Sn₃AgAu₂ [P-3m1, #164] / MACE-MPA-0 (machine-learned potential) / modulus of rigidity (Hill average) 13.51 GPa / E_Hill 37.78 GPa / C11 76.81 GPa / C12 61.71 GPa / C13 44.02 GPa / C33 102.0 GPa
Sn₂SSe₃ [P3m1, #156] / PBE+D3(BJ) / lattice parameter a 3.798 Å / unit-cell parameter c 11.91 Å / mass per unit volume 5.654 g/cc / average nearest-neighbor distance 2.687 Å
PbHgMn₄ [P-6m2, #187], +2.4% biaxial strain in the (10-10) plane, other dimensions held / PBEsol / magnetization M 0.0 μ_B/atom
As₂Se₃ [C2/m, #12], +1% biaxial strain in the (100) plane / HSE06@PBE / theoretical VBM–CBM gap 1.0 eV; vs expt.: unstrained As2Se3 (amorphous): optical gap = 1.76 eV (298 K, Tauc gap)
HfSi₂ [Fddd, #70] / r2SCAN / heat of formation -0.5 eV/atom
SnCuAg₂ [P-6m2, #187] / r2SCAN / lattice parameter a 3.049 Å / unit-cell parameter c 17.97 Å / mass per unit volume 9.136 g/cc / average nearest-neighbor distance 2.785 Å / minimum first-shell distance around Ag 2.676 Å / distance from silver to the furthest atom in its first coordination sphere 3.112 Å
NiCo₂Cu [P3m1, #156], on the lattice of IrCo2Ni / PBE / magnetization M 1.0 μ_B/atom
Sr2HfTiO6 [Amm2], +3% biaxial strain in the (100) plane / MACE-MPA-0 (machine-learned potential) / E_strain 15.71 meV per atom / avg. in-plane stress (+ = tension) 5.653 GPa
Pt₂NbSc [Amm2, #38] / MACE-MPA-0 (machine-learned potential) / modulus of rigidity (Hill average) 31.70 GPa / E_Hill 88.98 GPa / ν (Hill average) 0.404 / longitudinal wave velocity of the polycrystalline aggregate 3.965 km s⁻¹ / transverse wave speed cT in a polycrystalline solid 1.595 km s⁻¹ / Debye temperature from elastic wave velocities 206.8 K
SrCaZr2O6 [Imm2] / r²SCAN+rVV10 (remark: doubtful: it includes the strain energy of another functional's geometry) / heat of formation -3.7 eV/atom
Ga₂MnHf [Cmmm, #65] / PET-OMat-S (machine-learned potential) / minimum optical phonon frequency ω_min at the Γ point (imaginary modes negative) 69.30 cm^-1
Sr₂Ag₂AsPb [P-6m2, #187] / PET-MAD-S 1.6 (machine-learned potential) / K0 44 GPa
NiSnO2Cl2, sheet / revPBE / highest spin magnetic moment among all atomic sites 1.563 Bohr magnetons
cubic Sc₂O₃, +3.38% shear strain between [001] and [110] / rigid-ion Morse (force field) / E_strain 4.297 meV per atom / shear stress τ 3.378 GPa
Al3InN4 [Pm-3m], -1% uniaxial strain along [110] / PBEsol / theoretical Eg (direct) 3.356 eV
LuIn2GaO6 [R3] / MACE-MPA-0 (machine-learned potential) / heat of formation -2.3 eV/atom
InSc₅N₆ [Cmmm, #65], +1% biaxial strain in the (100) plane / r2SCAN / E_strain 2.710 meV per atom / avg. in-plane stress (+ = tension) 3.974 GPa
monoclinic HfO₂ [P2₁/c, #14] / PBEsol / theoretical Eg (direct) 4.131 eV; vs expt.: smallest direct gap = 5.61 eV (monoclinic, powder, 300 K, diffuse reflectance)
Y2PdInSn4 [P4/mmm], +3% uniaxial strain along [110] / r2SCAN / mean density of states in a window of roughly ±0.2 eV centred on EF 0.466 states/eV per atom
zinc-blende AlAs [F-43m], +2.25% shear strain between [110] and [001] / HSE06@PBE / theoretical Eg (direct) 2.659 eV; vs expt.: unstrained AlAs (cubic, F-43m): smallest direct gap = 2.95 eV
TaTiSiGe [Pmm2, #25], +1% uniaxial strain along [010] / r2SCAN / mean density of states in a window of roughly ±0.2 eV centred on EF 0.483 states/eV per atom / E_strain 0.312 meV per atom / uniaxial stress (tension positive) 0.780 GPa
CdSrLi₂Sb₂ [Pmc2₁, #26] / PBEsol / effective mass of electrons 0.11 m0
Hg [P6/mmm, #191], -0.8% uniaxial strain along [0001] / LDA / average vF 10.37 10⁵ m/s
Ti₂GeO₆ [C222, #21], +2.4% uniaxial strain along [100], other dimensions held / rigid-ion Morse (force field) / E_strain 4.232 meV per atom / uniaxial stress (tension positive) 3.055 GPa
Ni2AgCu3 [Pm], +1.2% biaxial strain in the (001) plane / PET-OMat-S (machine-learned potential) / average volume per atom 13 Å³/atom
Li₂AsCl [P-6m2, #187], at 4 GPa / PBEsol (remark: doubtful) / mean density of states in a window of roughly ±0.2 eV centred on EF 0.092 states/eV per atom
Bi₂Te₃, two-dimensional structure / PBEsol+D3 / conduction band minimum below the vacuum level 4.4 eV
B₄SbP₃ [P-43m, #215], +1% biaxial strain in the (110) plane / PBE+D3(BJ) / theoretical VBM–CBM gap 0.9 eV
Pb3C2Ge [I-4m2] / revTPSS / mean density of states in a window of roughly ±0.2 eV centred on EF 0.247 states/eV per atom
zinc-blende SiGe / HSE06 / theoretical VBM–CBM gap 1.1 eV; vs expt.: Si0.5Ge0.5 (alloy, amorphous): optical gap = 1.43 eV (film, hydrogenated a-Si,Ge:H, about 50 at.% Ge, magnetron sputtered, Tauc plot)
Sn₃TiS₈ [R-3m, #166], on the lattice of ZrSn3S8 / PBEsol / effective mass of electrons 0.60 m0
Al₂PAs [R3m, #160], on the lattice of Ga2PAs / PBEsol (remark: without LO-TO splitting) / highest-frequency Γ mode without LO–TO splitting 424 cm^-1